{"formula": "ordered InGa₀.₅Al₀.₅Se₃", "sg": "R3, #146", "xc": "MACE-MPA-0 (machine-learned potential)", "Voigt–Reuss–Hill shear modulus [GPa]": 14.40, "aggregate Young's modulus Y (VRH) [GPa]": 40.04, "elastic constant C11 [GPa]": 94.10, "elastic constant C12 [GPa]": 61.27, "elastic constant C13 [GPa]": 37.89, "elastic constant C33 [GPa]": 91.21}
{"formula": "SnO2", "case": "sheet, -1% uniaxial strain in its plane, at right angles to a shortest lattice vector", "xc": "DFT (PBEsol)", "electron affinity (EA) [eV]": 5.54}
{"formula": "rutile WO₂", "case": "keeping the IrO₂ lattice", "xc": "PET-OMAD-S (machine-learned potential)", "elastic constant C11 [GPa]": 271.5, "elastic constant C12 [GPa]": 388.2, "elastic constant C13 [GPa]": 439.4, "elastic constant C33 [GPa]": 263.5, "elastic constant C44 [GPa]": -63.09}
{"formula": "SbNbO₄", "sg": "Pnna, #52", "xc": "r2SCAN meta-GGA", "wavenumber of the lowest-lying optical phonon at the Brillouin zone centre (negative if imaginary) [cm^-1]": -39.51, "⟨ε∞⟩": 5.518, "direction-averaged n(0)": 2.349, "measured": "SbNbO4 (stibiocolumbite, Pna21): refractive index = 2.44 (at 589 nm, middle principal value)"}
{"formula": "VWN2", "sg": "Pmm2", "case": "+0.8% biaxial strain in the (001) plane", "xc": "DFT (PBEsol)", "unit-cell parameter a [Å]": 2.767, "lattice constant b [Å]": 2.823, "cell length c [Å]": 4.803, "ρ [g/cm³]": 11.63, "mean nearest-neighbour (NN) spacing [Å]": 2.113, "minimum first-shell coordination distance d_min of V [Å]": 2.106}
{"formula": "ScSn₃Si₄ (scandium tin silicide)", "sg": "Pm-3m, #221", "case": "-0.75% biaxial strain parallel to (001)", "xc": "GFN1-xTB (tight binding)", "strain energy Es [meV atom⁻¹]": 1.886, "mean in-plane stress σ∥ (positive = tensile) [GPa]": -2.421}
{"formula": "kesterite SnZnCu₂Se₄", "xc": "DFT (PBE)", "average volume per atom [A^3/atom]": 24.0, "measured": "SnZnCu2Se4 (I-42m): volume = 22.93 Å³/atom (diffraction)"}
{"formula": "ordered PbZr₀.₅Ti₀.₅O₃", "sg": "P4mm, #99", "xc": "SevenNet-l3i5 (machine-learned potential)", "average volume per atom [A^3/atom]": 14.4}
{"formula": "VMo₃N₄ (vanadium molybdenum nitride)", "sg": "P-3m1, #164", "xc": "DFT (PBE)", "average DOS within approximately ±0.2 eV of the Fermi level [states/eV per atom]": 0.442}
{"formula": "ordered Ga₀.₂₅Al₀.₇₅N", "sg": "Cm, #8", "xc": "DFT (PBE)", "⟨dNN⟩ (Ga site, 4-fold coordination) [Å]": 1.958}
{"formula": "Ag₄AsI", "sg": "I4/mmm, #139", "case": "keeping the Na₄AsI lattice", "xc": "DFT-LDA", "calculated band gap Eg [eV]": 0.00}
{"formula": "ordered ScGa₀.₅Al₀.₅O₃", "sg": "Cm, #8", "xc": "DFT (PBEsol)", "unit-cell parameter a [Å]": 12.07, "lattice constant b [Å]": 3.160, "cell length c [Å]": 5.772, "ρ [g/cm³]": 4.282, "mean nearest-neighbour (NN) spacing [Å]": 1.897, "cell angle beta (conventional cell) [degrees]": 95.30}
{"formula": "ScBiRu₂O₆ (scandium bismuth ruthenium oxide)", "sg": "R3, #146", "xc": "MACE-MPA-0 (machine-learned potential)", "elastic constant C44 [GPa]": 51.47, "Poisson's ratio νH in the Hill approximation": 0.399, "speed of sound (longitudinal, polycrystalline) [km/s]": 5.455, "speed of sound (shear waves, polycrystal) [km/s]": 2.241, "elastic-constant Debye temperature TD [K]": 326.9}
{"formula": "ordered Si₀.₅Ge₀.₅", "sg": "Imm2, #44", "case": "-1.5% biaxial strain parallel to (001)", "xc": "DFT (PBEsol)", "unit-cell parameter a [Å]": 3.858, "lattice constant b [Å]": 6.672, "cell length c [Å]": 6.857, "ρ [g/cm³]": 3.791, "mean nearest-neighbour (NN) spacing [Å]": 2.359, "minimum first-shell coordination distance d_min of Si [Å]": 2.351}
{"formula": "Rh₃Pb₂S₂ (rhodium lead sulfide)", "sg": "R-3m, #166", "xc": "MACE-MPA-0 (machine-learned potential)", "ΔEf [eV per atom]": -0.39}
{"formula": "Co4GeSi3", "sg": "P21", "case": "at 10 GPa", "xc": "DFT (PBE)", "average DOS within approximately ±0.4 eV of the Fermi level [states/eV per atom]": 0.355}
{"formula": "ordered In₀.₂Ga₀.₂Al₀.₆P", "sg": "Imm2, #44", "xc": "GFN1-xTB (tight binding)", "average volume per atom [A^3/atom]": 22.5}
{"formula": "Li₇Cu₂N₃ (lithium copper nitride)", "sg": "R-3m, #166", "xc": "DFT-LDA", "average volume per atom [A^3/atom]": 10.3}
{"formula": "CaAu₂Si₂ (calcium gold silicide)", "sg": "I4/mmm, #139", "case": "6 GPa", "xc": "DFT (PBEsol)", "average DOS within approximately ±0.2 eV of the Fermi level [states/eV per atom]": 0.261}
{"formula": "PtZrS₂Se₂", "case": "2D form, biaxial strain ε∥ = +1.5%", "xc": "DFT-LDA", "me* [m0]": 0.40}
{"formula": "intermetallic Au₃In", "sg": "Fm-3m, #225", "xc": "PET-OMat-S (machine-learned potential)", "wavenumber of the lowest-lying optical phonon at the Brillouin zone centre (negative if imaginary) [cm^-1]": 73.47}
{"formula": "Sn₃Sb₄ (tin antimonide)", "sg": "I-43d, #220", "case": "3 GPa", "xc": "SevenNet-l3i5 (machine-learned potential)", "enthalpy relative to the P63/m phase [meV atom⁻¹]": -16.98}
{"formula": "NaCsGeCl6", "sg": "F-43m", "case": "+1.6% biaxial strain in the (110) plane", "xc": "CHGNet 0.3.0 (machine-learned potential)", "average volume per atom [A^3/atom]": 31.8}
{"formula": "ordered AlP₀.₂₅As₀.₇₅", "sg": "Pmm2, #25", "xc": "DFT (PBEsol)", "ΔEf [eV per atom]": -0.46}